Simulation summary

| formula | space group | system | functional | computed smallest direct gap [eV] | experiment |
|---|---|---|---|---|---|
| Bi$_2$CaO$_4$ | R3m | - | GLLB-SC | 3.565 | - |
| Al$_2$AsP | R3m | - | DFT-HSE06 | 2.979 | - |
| pyrochlore Nb$_2$O$_7$Pb$_2$ | - | (001) plane strained biaxially by -2.4% | DFT-r2SCAN | 1.142 | - |
| O$_2$SnZn | P3m1 | - | B3LYP | 1.609 | - |
| IIn | Cmcm | uniaxially strained by -0.8% along [010] | HSE06@PBE | 1.740 | - |
| Na2CdHfO4 | I-4m2 | at 3 GPa | DFT-PBEsol | 2.847 | - |
| MoSeTe$_3$W | P3m1 | under an applied pressure of 3 GPa | HSE06@PBE | 1.385 | - |
| B$_2$Nb$_2$O$_7$S | Cm | (010) plane strained biaxially by -2% | PBE0@PBE | 3.202 | - |
| GeSi$_5$ | P3m1 | under an applied pressure of 2 GPa | DFT-PBE | 1.415 | - |
| NbO$_4$Y | P2$_1$/c | - | DFT-PBE | 2.227 | NbO4Y (C2/c): band gap 4.4 eV (transmittance) |
| ordered Ba0.5Ca0.5SnO3 | P4/mmm | (001) plane strained biaxially by -2.4% | mBJ | 4.755 | - |
| N$_8$Si$_5$Zr | Pm | - | DFT-r2SCAN | 3.134 | - |